First-principles data

| formula | space group | system | functional | cell volume per atom [A^3/atom] | expt. |
|---|---|---|---|---|---|
| Hf5ZrS3 | R3 | - | HISS | 19.3 | - |
| MoMn2Al5 | I4/mmm | - | SevenNet-l3i5 (machine-learned potential) | 13.9 | - |
| ordered Cd0.25Zn0.75Se0.25Te0.75 | Amm2 | - | Stillinger-Weber (force field) | 28.1 | - |
| ordered Mg0.25Cd0.75S | R-3m | - | DFT-r2SCAN | 19.7 | - |
| Ca2LaInS4 | P2/m | - | rev-vdW-DF2 | 25.2 | - |
| HfWTi2Si4 | Pmm2 | - | DFT-HSE06 | 15.4 | - |
| Cd2TaN3 | C2/m | +2.4% uniaxial strain along [100] | DFT-PBEsol | 12.5 | - |
| Cs2SnCl3Br | I4mm | - | DFT-PBEsol | 37.7 | - |
| C7H3IN4 | P21 | at 1.5 GPa | r²SCAN+D3(BJ) | 12.0 | C7H3IN4 (P21) at ambient pressure: volume = 13.22 Å³/atom (100 K, diffraction) |
| Au9InSn2 | P-6m2 | +1.5% biaxial strain in the (0001) plane | DFT-r2SCAN | 21.0 | - |
| Bi3SbS2Te4 | R3m | -3.6% biaxial strain in the (0001) plane | MACE-MPA-0+D3(BJ) (machine-learned potential) | 29.5 | - |
| ThCu2Sb2 | P-3m1 | +0.75% biaxial strain in the (0001) plane | OFR2 | 23.2 | - |
| Fe7Ir3PdNi3 | P4mm | - | DFT-PBEsol | 12.0 | - |
| Ga2AlAs2Sb | P3m1 | - | DFT-PBEsol | 24.8 | - |
| PtIn3 | I4/mmm | - | OFR2 | 20.5 | - |
| Hf5C4As | Immm | - | DFT-PBEsol | 13.6 | - |
| B4NP2As | P3m1 | at 7.5 GPa | r²SCAN0 | 10.2 | - |
| Sn2GeSeTe2 | P3m1 | -3% biaxial strain in the (0001) plane | DFT-r2SCAN | 29.2 | - |
| ordered Mg0.5Zn0.5Se | Aem2 | - | PET-MAD-S 1.6 (machine-learned potential) | 24.5 | - |
| Ag2YGaGeO6 | C2 | at 6 GPa | DFT-HSE06 | 13.2 | - |
| La2NiFeSi4 | Amm2 | - | DFT-PBEsol | 17.6 | - |
| GeH3BCl5NSi | P21/m | at 1 GPa | r²SCAN+D3(BJ) | 18.2 | - |
| Ba2ZnAl | Imm2 | -2.25% biaxial strain in the (100) plane | DFT-PBEsol | 29.7 | - |
| ordered GaAs0.75Sb0.25 | R3m | - | DFT-r2SCAN | 24.3 | - |